{"formula": "AuAgCl2", "sg": "R3m, No. 160", "xc": "PBEsol", "remark": "doubtful: the gap is so narrow that the bands may be crossed or inverted", "calculated minimum direct band gap [eV]": 0.086}
{"formula": "VAsCl", "case": "sheet, on the lattice of VAsBr", "xc": "LDA", "average DOS within approximately ±0.2 eV of the Fermi level [states/eV per atom]": 1.039, "spin polarization near the Fermi level [%]": 89.36, "largest atomic spin magnetic moment [Bohr magnetons]": 0.862}
{"formula": "PbSi3C4", "sg": "P3m1", "xc": "HSE06", "calculated minimum direct band gap [eV]": 2.125}
{"formula": "Cu", "sg": "Fm-3m, No. 225", "case": "-1% (001) biaxial strain", "xc": "PET-OMAD-S (machine-learned potential)", "average volume per atom [Å^3/atom]": 11.3, "expt.": "unstrained Cu (Fm-3m): volume 11.49 Å³/atom (180 K, diffraction)"}
{"formula": "LiZnNbO4", "sg": "P4_122, No. 91", "case": "+0.8% uniaxial deformation along [001]", "xc": "PBEsol", "electron band mass [mₑ]": 0.87}
{"formula": "TiSi2O6", "sg": "C2, No. 5", "case": "P = 7.5 GPa", "xc": "PBE", "calculated minimum direct band gap [eV]": 4.537}
{"formula": "Sc5In2N7", "sg": "C2/m, No. 12", "xc": "PBEsol", "calculated E_g [eV]": 0.91}
{"formula": "Sr2HfSnO6", "sg": "I4/m, No. 87", "xc": "WC", "calculated E_g [eV]": 4.14}
{"formula": "scheelite SrWO4", "sg": "I4_1/a, No. 88", "xc": "PET-OMAD-S (machine-learned potential)", "min. optical phonon freq. at Γ (imag. as negative) [cm^-1]": 64.87}
{"formula": "SnSiO4", "sg": "I4_1md, No. 109", "xc": "r2SCAN", "harmonic average of the effective mass of holes over crystal directions [mₑ]": 1.457}
{"formula": "Sc2InAl2N5", "sg": "Immm, No. 71", "case": "+1.5% uniaxial deformation along [100]", "xc": "PBEsol", "harmonic average of the effective mass of holes over crystal directions [mₑ]": 0.577, "energy difference ΔE with respect to the unstrained lattice [meV atom⁻¹]": 2.809, "uniaxial stress σ (positive in tension) [GPa]": 5.825}
{"formula": "rock-salt ScN", "sg": "Fm-3m, No. 225", "xc": "PBE", "average volume per atom [Å^3/atom]": 11.5, "expt.": "volume 11.46 Å³/atom (diffraction)"}